Crystal & Space group & System & Functional & Remark & Result & measured \\
\hline
C$_{2}$CdMgN$_{4}$ & R$\bar{3}$m, #166 & - & PET-OMat-S (machine-learned potential) & - & lowest zone-center optical phonon frequency (negative if imaginary) 54.23 cm^-1 & - \\
SnGa4S7 & Pc & +2% biaxial strain in the (001) plane & GLLB-SC & - & calculated direct band gap 3.515 eV & unstrained SnGa4S7 (monoclinic, Pc): band gap = 3.1 eV \\
As$_{3}$Cl$_{3}$S$_{2}$Se & P1, #1 & P1 order with 33% unlike pairs & DFT (LDA) & doubtful: it includes the strain energy of another functional's geometry & energy relative to the R3 ordering 108.7 meV per atom & - \\
RhTl$_{8}$U$_{2}$ & P4/mmm, #123 & - & PBEsol+SOC & - & density of states within about 0.4 eV of the Fermi energy 1.201 states/eV per atom; largest on-site spin moment 1.882 μB; maximum on-site orbital magnetic moment (absolute value) 2.060 μB & - \\
AtNTi & Pmmn, #59 & - & PET-MAD-S 1.6+D3(BJ) (machine-learned potential) & - & cell volume per atom 21.3 Å3/atom & - \\
Co2AgNi5 & P2 & +0.75% biaxial strain in the (001) plane & DFT-PBEsol & - & magnetic moment per atom 0.78 μB/atom & - \\
AlC$_{2}$RuTi$_{4}$ & P$\bar{6}$m2, #187 & - & PET-OMat-S (machine-learned potential) & - & ΔH$_{f}$ -0.66 eV/atom & - \\
FeMn$_{2}$Pd$_{9}$ & P$\bar{3}$m1, #164 & - & rVV10 & doubtful: it includes the strain energy of another functional's geometry & ΔH$_{f}$ -0.14 eV/atom & - \\
C$_{2}$Hf$_{4}$InSb & P$\bar{6}$m2, #187 & at 7.5 GPa & DFT (r2SCAN) & - & cell volume per atom 16.6 Å3/atom & - \\
AgAu$_{2}$In & I4/mmm, #139 & on the lattice of Au2CuIn & optB86b-vdW & - & density of states within about 0.2 eV of the Fermi energy 0.274 states/eV per atom; mean carrier speed at the Fermi energy 13.52 10⁵ m/s & - \\
AsB$_{2}$P & Cm, #8 & - & hybrid DFT (HSE06) & - & calculated direct band gap 2.114 eV & - \\
HgSSeZn & P3m1, #156 & -4.5% biaxial strain in the (10-10) plane & DFT-PBEsol & without LO-TO splitting & maximum zone-center phonon frequency (no LO-TO splitting) 319 cm^-1 & - \\
Cs2AuBi & Cmcm & - & hybrid DFT (HSE06) & - & ΔH$_{f}$ -0.49 eV/atom & - \\
MnMo & P4/nmm, #129 & - & DFT-PBEsol & not the ground state & magnetic moment per atom 0.63 μB/atom & - \\
Co$_{2}$NiTi & P4/mmm, #123 & - & RPA@PBEsol & doubtful: it includes the strain energy of another functional's geometry & ΔH$_{f}$ -0.23 eV/atom & - \\
LaMnGe & P4/nmm & +2% uniaxial strain along [001] & DFT (r2SCAN) & doubtful: it relaxed to a cell whose proportions differ from the given one's by over 8% & magnetic moment per atom 1.29 μB/atom & - \\
alpha-molybdenum diboride & - & - & DFT-PBEsol & - & Debye characteristic temperature from elastic data 772.3 K & MoB2 (phase not stated): Debye temperature = 534 K (calorimetric, low temperature, acoustic modes only convention, low-temperature heat capacity) \\
gallium vanadate & Cmmm, #65 & on the lattice of GaTaO4 & DFT-PBEsol & - & calculated band gap 0.36 eV & - \\
NaSnPO5 & C2/c & - & DFT-PBEsol & - & cell volume per atom 12.1 Å3/atom & - \\
Ni4Se & P-421c & - & DFT-PBEsol & - & density of states within about 0.4 eV of the Fermi energy 0.931 states/eV per atom & - \\
Ba$_{2}$HfO$_{6}$Ta & P4/mmm, #123 & - & vdW-DF-C09 & - & density of states within about 0.2 eV of the Fermi energy 0.224 states/eV per atom & - \\
AlCo$_{2}$W & Fm$\bar{3}$m, #225 & - & EAM (force field) & - & bulk modulus 160 GPa & - \\
AlHPRb & P6$_{3}$mc, #186 & - & DFT-PBEsol & - & hole effective mass (harmonic mean over directions) 0.904 m_0 & - \\
Mg2AlBiO6 & R3 & - & DFT-PBEsol & - & onset energy of strong light absorption (abs. coeff. 10/μm) 2.348 eV; 589 nm reflectivity 21.46 %; n at 589 nm 2.690; optical constant k at λ = 589 nm 0.289; n at 193 nm 2.478; optical constant k at λ = 193 nm 0.300 & - \\
Ga$_{3}$Mn$_{2}$ & P$\bar{3}$m1, #164 & -2.4% biaxial strain in the (0001) plane & PBEsol+DMFT & - & maximum long-time d-shell magnetic moment in the paramagnetic phase 1.658 μB; maximum short-time (τ = 0) d-shell moment 2.477 μB; quasiparticle mass enhancement 3.578 & - \\
Fe$_{3}$Ge$_{4}$Mn & R3, #146 & - & DFT (r2SCAN) & - & density of states within about 0.2 eV of the Fermi energy 0.648 states/eV per atom; spin polarisation near the Fermi level -41.18 %; largest on-site spin moment 2.686 μB & - \\
CuMgP & P4/nmm, #129 & - & hybrid DFT (HSE06) & - & cell volume per atom 15.1 Å3/atom & - \\
AuFe$_{2}$Pd$_{3}$ & P4/mmm, #123 & spins alternating (100) planes & DFT-PBEsol & - & cell volume per atom 14.1 Å3/atom & - \\
AuNiPd$_{4}$Sn$_{4}$ & Pm, #6 & - & DFT (r2SCAN) & - & ΔH$_{f}$ -0.33 eV/atom & - \\
Au$_{2}$GeS$_{2}$Se$_{2}$Zn & Fmm2, #42 & - & DFT (r2SCAN) & doubtful & c-axis length 11.85 Å & - \\
Cu2Sb-type manganese aluminum germanide & - & -2.25% biaxial strain in the (001) plane & DFT-PBEsol & - & cell volume per atom 13.9 Å3/atom & unstrained MnAlGe (P4/nmm): volume = 15.15 Å³/atom (diffraction) \\
Ga5P3As2 & C2 & +3.38% shear strain between [010] and [001] & hybrid DFT (HSE06) & - & mean distance to the closest neighbouring atom 2.376 Å; shortest As nearest-neighbour distance 2.435 Å; d$_{max}$ from As to its first coordination shell 2.470 Å & - \\